DFT results

compound & space group & experiment & method & bulk modulus [GPa] \\
\hline
tetragonal CsPb$_2$Br$_5$ & I4/mcm, No. 140 & bulk modulus 11.5 GPa (tetragonal layered, high-pressure diffraction) & HSE06, Reuss's bound, as under hydrostatic pressure & 10 \\
CaSnO3 & Pnma & bulk modulus 167.2 GPa (powder, ultrasonic interferometry) & optB88-vdW & 150 \\
baddeleyite (ZrO$_2$) & - & bulk modulus 159 GPa (powder, 298 K, synchrotron X-ray diffraction under hydrostatic pressure) & RPBE & 171 \\
buetschliite (K$_2$Ca(CO$_3$)$_2$) & - & bulk modulus 46.9 GPa (single crystal, 295 K, single-crystal and powder synchrotron XRD in a diamond anvil cell) & revPBE+D3, Reuss's bound, as under hydrostatic pressure & 40 \\